DFT results

Formula & Space group & Case & measured & Theory & Remark & Result \\
\hline
orthorhombic Rb₂MnSnO₃ & Pnma & - & - & PBE+U & - & heat of formation -1.7 eV atom⁻¹ \\
SrCaTiSnO6 & Pmmm & at 2.5 GPa & - & r2SCAN & - & lattice parameter a 3.959 Å; b 5.587 Å; lattice parameter c 5.573 Å; density 5.258 g cm⁻³; mean NN distance 2.114 Å; mean bond length between the Ca site and its 12 nearest neighbours 2.785 Å \\
trigonal Hf₂S₃Se & P3m1 & at a pressure of 8 GPa & - & mBJ & - & calculated E_g^dir 1.721 eV \\
α-caesium lead bromide & - & - & C44 = 2.45 GPa (at 420 K, by inelastic neutron scattering, on a single crystal); CsPbBr3 (Pnma): Young's modulus = 15.8 GPa & PBEsol & - & G_H 8.73 GPa; Young's modulus (Voigt–Reuss–Hill average) 23.02 GPa; second-order elastic constant C11 51.78 GPa; second-order elastic constant C12 5.77 GPa; second-order elastic constant C44 3.94 GPa \\
monoclinic Ti₂NiCu & P2₁/m & -0.75% uniaxial strain parallel to [001] & - & r2SCAN & - & calculated VBM–CBM gap 0.0 eV \\
gamma-titanium monoaluminide & - & +2% [100] uniaxial strain, lateral dimensions fixed & - & PBEsol & - & near-Fermi-level density of states (DOS, window half-width ≈ 0.2 eV) 0.909 states/eV per atom; average Fermi velocity 3.699 10⁵ m/s; strain energy 3.461 meV atom⁻¹; uniaxial stress (tension positive) 3.930 GPa \\
trigonal Be₂Hg₃Zn₃S₈ & P3m1 & - & - & PW91 & - & calculated VBM–CBM gap 0.3 eV \\
orthorhombic aluminum orthoniobate (AlNbO₄) & Pbcn & (001) in-plane biaxial strain of +1.2% & - & r2SCAN & - & V/N 10 Å^3/atom \\
trigonal HfVPtTe₆ & P3m1 & (0001) in-plane biaxial strain of +0.75% & - & PBE+D3(BJ) & - & magnetization M 0.2 μB/atom \\
rhombohedral InGaAl₂O₆ & R3 & - & - & SevenNet-l3i5 (machine-learned potential) & - & B_0 194 GPa \\
hexagonal zinc monosulfide & - & starting prototype: wurtzite & band gap = 3.91 eV (2H, 2 K, gap at Gamma) & HSE06@PBE & - & calculated E_g^dir 3.467 eV \\
cubic cadmium pyrotantalate (Cd₂Ta₂O₇) & Fd3̄m & +2% uniaxial strain parallel to [110] & unstrained Cd2Ta2O7 (Fd-3m): volume = 12.71 Å³/atom (diffraction) & MACE-MPA-0 (machine-learned potential) & - & V/N 13 Å^3/atom \\
tetragonal FePd₂PtNi₄ & P4mm & +2.25% uniaxial strain parallel to [001] & - & PBE & - & near-Fermi-level density of states (DOS, window half-width ≈ 0.2 eV) 1.261 states/eV per atom; spin polarization near the Fermi level -60.40 %; max. atomic spin moment m_s 3.034 μB; strain energy 2.420 meV atom⁻¹; uniaxial stress (tension positive) 2.808 GPa \\
orthorhombic Ca₂TiSnO₆ & Pmm2 & - & - & PBE & without LO-TO splitting & highest phonon wavenumber at q = 0 (without LO–TO splitting) 755 cm^-1 \\
VW3Ge4Si4 & Imm2 & - & - & TPSS & - & near-Fermi-level density of states (DOS, window half-width ≈ 0.4 eV) 0.274 states/eV per atom \\
CLYC (caesium lithium yttrium chloride) & - & at a pressure of 1.5 GPa & Cs2LiYCl6 (Fm-3m) at ambient pressure: band gap = 7.5 eV (estimate from optical spectroscopy) & HSE03 & - & calculated VBM–CBM gap 6.1 eV \\